Simulation summary

Within HSE06, AgAlMo8Nb4Ti2 (space group C2/m) (+0.8% strain applied along the [100] axis) is found to have a theoretical band-gap energy of 0.00 eV. Ba2Ag2SnSe4S (space group Cm) was studied in PBEsol, where its average of the 6 shortest interatomic distances from the Sn site equals 2.740 Å. CdAs2 (space group I4_122) (under biaxial strain of +1.6% in the (100) plane, other dimensions fixed) was studied in HSE06, where its theoretical band-gap energy equals 0.80 eV. In experiments on unstrained CdAs2 (I4122), the band gap is 1.0 eV (298 K). Within optPBE-vdW, UCr2 (space group Fd-3m) (remark: without LO-TO splitting) is found to have a highest-frequency Γ mode without LO–TO splitting of 362 cm-1. In4NAs2Sb (space group R3m) (-3% strain applied along the [0001] axis) was studied in r2SCAN, where its volume equals 26.3 Å^3/atom. CSe2 (space group P-3m1) was studied in rev-vdW-DF2, where its mean density of states in a window of roughly ±0.2 eV centred on E_F equals 0.618 states/eV per atom, its Fermi-surface average of v_F equals 5.816 10⁵ m/s and its ΔE relative to Cmce equals 597.2 meV/atom. Within rVV10, C4Te6 (space group P2_1/c) is found to have an electron effective mass m* of 0.64 m₀. ordered Hg0.2Zn0.8Te (space group R3m) (+1% strain applied along the [0001] axis) was studied in WC, where its theoretical minimum direct band gap equals 0.421 eV. KPtH3 (space group P63/mmc) was studied in r2SCAN, where its E_f equals -0.28 eV atom⁻¹. Within LDA, Al2NiCuCo4 (space group Cmmm) is found to have a magnetization M of 0.59 μ_B/atom. Within HSE06, Bi4Ag2Mg2Sr3 (space group P-3m1) (biaxially strained by -1.2% in the (0001) plane) is found to have a theoretical minimum direct band gap of 0.167 eV. KTlO (space group C2/m) (+0.8% uniaxial strain along [100]) was studied in r2SCAN, where its theoretical band-gap energy equals 1.49 eV. WIn6O12 (space group R-3) (under biaxial strain of +2.4% in the (10-10) plane, other dimensions fixed) was studied in HSE06 (remark: doubtful: two programs disagree under PBEsol), where its strain energy E_s equals 15.86 meV/atom. Sn2TaS2Se4 (space group C2/m) was studied in rev-vdW-DF2, where its E_f equals -0.52 eV atom⁻¹. Within PBEsol, calcium ferrite-type Al2CaO4 (P = 8 GPa) is found to have a volume of 9.1 Å^3/atom. In experiments on Al2CaO4 (P21/c) at ambient pressure, the volume is 12.76 Å³/atom (diffraction). Within PET-OMat-S (machine-learned potential), NbFeIrNi (space group Pmmm) (-4.5% biaxial strain in the (001) plane) is found to have a volume of 12.9 Å^3/atom. MgGeP2 (space group Amm2) was studied in r2SCAN, where its E_f equals -0.27 eV atom⁻¹. Mg2Au4Y (space group I4/mmm) was studied in PET-OMAD-S (machine-learned potential) (remark: without LO-TO splitting), where its highest-frequency Γ mode without LO–TO splitting equals 389 cm-1. ScOI (space group C2/m) (biaxially strained by -3% in the (100) plane) was studied in rVV10, where its hole effective mass m_h* harmonically averaged over directions equals 0.652 m₀ and its average of the two in-plane principal stresses (tension taken as positive) equals -5.042 GPa. Within WC, Al2MgSe4 (space group Ima2) (Ima2 site ordering) (remark: doubtful: it includes the strain energy of another functional's geometry) is found to have an E_f of -0.92 eV atom⁻¹. Within vdW-DF-C09, LiCN (space group Cc) (P = 0.5 GPa) is found to have a volume of 13.8 Å^3/atom. Experiment gives LiCN (Pnma) at ambient pressure a volume of 17.69 Å³/atom (diffraction). BiInSb2O8 (space group I-4) was studied in PBEsol (remark: doubtful), where its hole effective mass m_h* harmonically averaged over directions equals 2.800 m₀. BiAlRu3Y (space group P-6m2) was studied in HSE06, where its theoretical band-gap energy equals 0.00 eV. Within LDA, AlWTa2 (space group P4/mmm) is found to have a θ_D from elastic constants of 328.6 K. PdRhTi6 (space group Pm-3) was studied in MS-PBEl, where its E_f equals -0.42 eV atom⁻¹. Within r2SCAN, Mn4HfSc5 (space group P4/mmm) is found to have an elastic constant C13 of 51.58 GPa, an elastic constant C33 of 89.81 GPa, an elastic constant C44 of 49.81 GPa, a maximum local spin moment of 3.977 μ_B, a Voigt-Reuss-Hill Poisson ratio ν_VRH of 0.265 and a v_L (polycrystal) of 4.709 km/s. Sc2Ni4SiGeC2 (space group Amm2) was studied in LDA (remark: doubtful: the average over energy may be far from the value at the Fermi level itself, and can even change the other way), where its mean density of states in a window of roughly ±0.2 eV centred on E_F equals 0.733 states/eV per atom. Within HSE06, OsLaRa2O6 (space group Fm-3m) (biaxially strained by +2% in the (001) plane) is found to have a magnetization M of 0.30 μ_B/atom. C12H14N4O6Hg (space group P-1) (constrained to the C12H14N4O6Zn lattice) was studied in HSE06+D3(BJ), where its theoretical band-gap energy equals 3.64 eV. Within PBEsol, AlGa2Sb2As (space group C222_1) is found to have a theoretical minimum direct band gap of 0.363 eV. RuTiZrPb3O9 (space group Amm2) was studied in HSE06, where its volume equals 13.1 Å^3/atom. Within r2SCAN, Al8C2S7O (space group Cm) (biaxially strained by -1.5% in the (010) plane) is found to have an electron effective mass m* of 0.34 m₀.